DFT results

| crystal | symmetry | case | theory | result | experiment |
|---|---|---|---|---|---|
| SnF3 | R-3c | - | r2SCAN+rVV10, from the Fermi surface | mean plasma frequency 3.52 eV | - |
| Cu3Au-type Ni3Mn | - | - | r²SCAN | volume 11.2 Å³ per atom | volume = 11.60 Å³/atom (diffraction) |
| VTiB4 | P6/mmm | - | phonons alone in r2SCAN, at 300 K | mean free path of electrons at 300 K in r2SCAN 12.3 nm | - |
| Ni2O5S | C2/m | - | r²SCAN | formation energy -1.28 eV per atom | - |
| RaCdSiS4 | Ama2 | - | r2SCAN+rVV10 | volume 26.9 Å³ per atom | - |
| Mo2NaRbO4 | P63/mmc | - | r2SCAN+U | formation energy -1.90 eV per atom | - |
| Ga3AsS3 | R3m | temperature: 300 | r2SCAN+rVV10 | lattice thermal conductivity in its best direction at 300 K by the Boltzmann equation in r2SCAN 15.12 W/(m K); mean lattice thermal conductivity with one isotope of each element at 300 K by the Boltzmann equation in r2SCAN 14.31 W/(m K); share of the heat-carrying phonons' scattering that is by four-phonon collisions at 300 K by the Boltzmann equation in r2SCAN 6.5 %; free path beyond which half of the heat is carried at 300 K by the Boltzmann equation in r2SCAN 91.4 nm; lattice thermal conductivity along a at 300 K by the Boltzmann equation in r2SCAN 13.46 W/(m K); lattice thermal conductivity along b at 300 K by the Boltzmann equation in r2SCAN 13.46 W/(m K) | - |
| Hf3ZrO8 | P-42m | - | PBEsol, of the electrons alone, at long wavelengths | refractive index 2.297; birefringence 0.115 | - |
| LiGe2SbTe4 | R3m | (11-20) slab | r2SCAN+rVV10 | surface energy 0.47 J/m² | - |
| copper aluminum ditelluride | I-42d | - | HSE06 with spin-orbit coupling | band gap with spin-orbit coupling in HSE06 2.05 eV; split-off energy of the valence edge in HSE06 0.703 eV; spin splitting at the valence edge in HSE06 0.000 meV; linear coefficient of the valence edge's spin splitting in HSE06 0.16 eV Å; share of Rashba's pattern in the valence edge's spins in HSE06 0.00 %; share of the valence edge's spins on one axis in HSE06 50 % | band gap = 2.06 eV |
| TiCu4Se4 | P-43m | temperature: 300, bands: hse06, carriers: electrons, doping: 19 | perturbation theory (r2SCAN) | electronic permittivity, as AMSET was given it 9.6 | - |
| Si2P2S | Cmc21 | - | r²SCAN | electronic permittivity by r2SCAN 8.56 | - |
| Tc4ZrGe3 | Im-3m | - | anisotropic Eliashberg theory in r2SCAN | superconducting temperature by anisotropic Eliashberg theory in r2SCAN 1.1 K | - |
| FeWGe | F-43m | - | rev-vdW-DF2 | net magnetic moment 0.00 μB per atom | - |
| BiGaO3 | Cm | - | r2SCAN, of the electrons alone, at long wavelengths | birefringence 0.212; refractive index 2.253 | - |
| CaWON2 | Pna21 | - | rev-vdW-DF2 | net magnetic moment 0.00 μB per atom | - |
| MgBe2N2 | P-3m1 | - | HSE | calculated least direct gap 6.63 eV; density 3.11 g/cm³; energy above competing phases -96 meV/atom | - |
| MgSc3N | Pm-3m | - | r²SCAN | formation energy -0.90 eV per atom | - |
| BiHg2Sr2Na2K2SbAs2 | Pm | - | HSE06 with spin-orbit coupling | spin splitting at the conduction edge in HSE06 243 meV; linear coefficient of the conduction edge's spin splitting in HSE06 4.89 eV Å; share of Rashba's pattern in the conduction edge's spins in HSE06 48 %; share of the conduction edge's spins on one axis in HSE06 100 %; overall share of the conduction edge's spins on one axis in HSE06 100 %; valley splitting of the valence edge in HSE06 0.000 meV | - |
| ordered Ge0.75Si0.25S2 | P-4 | - | r²SCAN | electronic permittivity by r2SCAN 5.56 | - |
| InI | Fm-3m | - | Meep, on r2SCAN with the gap of HSE06 | wire-grid extinction ratio at 365 nm 21.7 dB; wire-grid transmittance at 365 nm 69 % | - |
| Li2CdSiTe4 | I-4 | - | HSE | calculated least direct gap 2.57 eV | - |
| Ca6Sn2NH | Fm-3m | temperature: 600, carriers: holes, doping: 19 | r²SCAN | mobility of holes at 600 K by AMSET along the second-best axis 34 cm²/(V s); share of polar phonons in the pure crystal's scattering of holes at 600 K 95 %; rate at which polar phonons scatter holes in the pure crystal at 600 K 103.8 per ps; mobility with 10¹⁹ holes per cm³ at 600 K by AMSET 30 cm²/(V s); conductivity with 10¹⁹ holes per cm³ at 600 K by AMSET 48 S/cm; peak power factor with holes at 600 K by AMSET along the best axis 22.1 μW/(cm K²) | - |
| IrNiNb | Pnma | (1 0 0) slab, treated as non-magnetic | r²SCAN | work function 4.12 eV | - |
| PtCoNaO4 | Pmmn | - | r²SCAN | formation energy -1.21 eV per atom | - |
| magnesium telluride | R-3m | - | HSE | calculated least direct gap 2.45 eV | MgTe (F-43m): band gap = 3.6 eV |
| PdKRbP2 | Cmcm | - | r2SCAN+rVV10 | shear modulus 15 GPa; Young's modulus 39 GPa | - |
| LaSeS | P21/c | - | r2SCAN, from the elastic constants | longitudinal sound speed of a polycrystal 4.70 km/s; shear sound speed of a polycrystal 2.67 km/s; Debye temperature from the elastic constants 303 K | - |
| Li2Ti3Pd2AuInAl2 | Imm2 | - | HSE | calculated band gap 0.93 eV | - |
| NiTa2O6 | Pbcn | - | derived from displacements and Berry phases for the dielectric response (r2SCAN) | mean frequency of the polar vibrations 118 cm⁻¹ | - |
| In8AuCa2 | P4/mmm | - | derived from Eliashberg theory (on r2SCAN's linear response, with PBEsol's spin-orbit correction) | thermodynamic critical field at 0 K 14 mT | - |
| Zr6AlN4 | Cmcm | - | r²SCAN | shear modulus 113 GPa; Young's modulus 282 GPa | - |